Simulation summary

Formula	Symmetry	System	Theory	Calculated energy gap [eV]	measured
Hf2SSe3	Pmn21	two-dimensional crystal, 1L	HSE06+D3	1.35	bulk Hf2SSe3 (alloy, P-3m1): band gap = 1.35 eV (300 K, optical absorption edge)
Lu2TiO5	Cmcm	(001) surface plane, slab thickness = 10.3 Å	DFT-PBEsol	3.06	-
Sn3GeRuP4	P1	-	PBEsol0	2.13	-
LiAg4Cu	Amm2	-	HISS	0.00	-
Pt5Ni4Cu	P4/mmm	(110) surface plane, slab thickness = 7.6 Å	DFT-HSE06	0.00	-
PtAu4Ag	Cmc21	(010) surface plane, slab thickness = 14.8 Å	DFT-HSE06	0.00	-
Ca2Mg3Ag	P63/mmc	-	HISS	0.00	-
YOs2Si2	I4/mmm	(100) surface, 8.2 Å film	DFT-HSE06	0.00	-
Zr2ZnIn	I4/mmm	(100) surface plane, slab thickness = 4.3 Å	r²SCAN+SOC	0.00	-
AgCdAlTe3	Cm	-	DFT-HSE06	1.28	-
RhPt8Al2	C2/m	(001) surface plane, slab thickness = 17.7 Å	WC	0.00	-
YNbSi	I4/mmm	(001) surface plane, slab thickness = 15.5 Å	DFT-PBEsol	0.00	-